r²SCAN run on PbCdTe2 [P4/mmm], at 1.5 GPa finished: calculated band gap = 0.00 eV
HSE06@PBE run on WMoTe4 [P-3m1], +1.5% biaxial strain in the (0001) plane finished: calculated band gap = 1.05 eV
PBE0@PBE run on Li2SrGeS4 [I-42m], +0.8% biaxial strain in the (001) plane finished: calculated band gap = 3.85 eV; vs lab value: unstrained Li2SrGeS4 (I-42m): band gap 3.75 eV (powder, optical absorption edge)
SCAN run on CoNi2Si6 [P-3m1, no. 164], +1% (0001) biaxial strain finished: calculated band gap = 0.00 eV
GGA-PBEsol run on chromium(III) phosphide [P63/mmc, no. 194], initial structure: NiAs type finished: calculated band gap = 0.00 eV
HSE06@PBE run on SrBi2O4, sheet, +0.75% biaxial strain in its plane finished: calculated band gap = 4.09 eV
GGA-PBEsol run on Co3Pd2 [I4/mmm, no. 139], antiferromagnetic order between adjacent (100) planes finished: calculated band gap = 0.00 eV
GFN1-xTB (tight binding) run on Si8C3Ge5 [Cm, no. 8] finished: calculated band gap = 0.00 eV
MS2 run on ordered PdIn0.5Al1.5 [Fmm2, no. 42], +2% (100) biaxial strain finished: calculated band gap = 0.00 eV
GGA-PBE run on cubic Rb2SiF6 [Fm-3m], -0.5% uniaxial strain along [001] finished: calculated band gap = 6.96 eV
GW (G₀W₀@PBE) run on LaNbO4 [P-4m2], on the lattice of YNbO4 finished: calculated band gap = 2.03 eV; vs lab value: unstrained LaNbO4 (monoclinic fergusonite, C2/c): band gap 4.35 eV (powder, UV-vis diffuse reflectance)
HSE06@PBE run on AlBN2 [P3m1], -3% biaxial strain in the (0001) plane finished: calculated band gap = 4.80 eV
GGA-PBE run on InAl3P2As2 [Pmm2, no. 25], -0.8% strain applied along the [100] axis finished: calculated band gap = 1.11 eV
PBEsol+D4 run on trigonal tellurium [P3121, no. 152], -3% strain applied along the [1-100] axis finished: calculated band gap = 0.00 eV; vs lab value: unstrained Te (hexagonal, P3121): band gap 0.33 eV
PBE+U run on NaLiMn2O4 [P2, no. 3] finished: calculated band gap = 2.12 eV
GGA-PBEsol run on In6P5Sb [Cm, no. 8], +0.5% strain applied along the [100] axis finished: calculated band gap = 0.00 eV; vs lab value: In6P5Sb (alloy, F-43m): band gap 1.03 eV (film, 10 K, fit to optical absorption spectrum)
HSE06@PBE run on Mg3F2Br4 [I4/mmm, no. 139] finished: calculated band gap = 4.53 eV
HSE06 run on cobaltous bromide, atomically thin sheet, +3% in-plane biaxial strain finished: calculated band gap = 3.44 eV
GGA-PBEsol run on VGe2Sb [R3m, no. 160], under biaxial strain of +3.6% in the (0001) plane, other dimensions fixed finished: calculated band gap = 0.00 eV
HSE06 run on Na2Pt [P63/mmc, no. 194], under biaxial strain of +1.5% in the (10-10) plane, other dimensions fixed (remark: doubtful: the step to a band edge, which was taken from another method's bands, may not hold here) finished: calculated band gap = 0.00 eV
GFN1-xTB (tight binding) run on GeSi2N4 [Imma] finished: calculated band gap = 1.29 eV
HSE06+D3(BJ)-ATM run on carbon dioxide [P6222, no. 180] finished: calculated band gap = 8.58 eV
GGA-PBEsol run on thallium bismuth disulfide [R-3m, no. 166] finished: calculated band gap = 0.38 eV; vs lab value: band gap 0.4 eV
GGA-PBEsol run on lead zirconate titanate 50/50 [Pmm2, no. 25], +1.6% (001) biaxial strain finished: calculated band gap = 2.28 eV
PBE+rVV10L run on InGa3Se4 [P3m1] finished: calculated band gap = 0.58 eV
GGA-PBE run on cubic PbVO3, non-spin-polarized finished: calculated band gap = 0.00 eV
GGA-PBEsol run on cubic perovskite lanthanum cobaltate, P = 10 GPa finished: calculated band gap = 0.00 eV; vs lab value: LaCoO3 (rhombohedral distorted perovskite, R-3c) at ambient pressure: band gap 0.6 eV
GGA-PBE run on Ru5Cu2Al7 [P4/mmm] finished: calculated band gap = 0.00 eV
PBE0@PBE run on Rb2O6BrCl [Cm, no. 8], lattice parameters set to Cs2O6BrCl values finished: calculated band gap = 6.53 eV
GGA-PBEsol run on L12 NbRu3 [Pm-3m], at 10 GPa finished: calculated band gap = 0.00 eV; vs lab value: NbRu3 (phase not stated) at ambient pressure: band gap 0 eV (a metal, no gap)
GW (G₀W₀@PBEsol) run on B2 rubidium chloride, +1.2% (110) biaxial strain finished: calculated band gap = 7.59 eV; vs lab value: unstrained RbCl (NaCl type, Fm-3m): band gap 8.2 eV
B3LYP run on Na2NiO2 [Immm, no. 71], +2% strain applied along the [100] axis finished: calculated band gap = 3.65 eV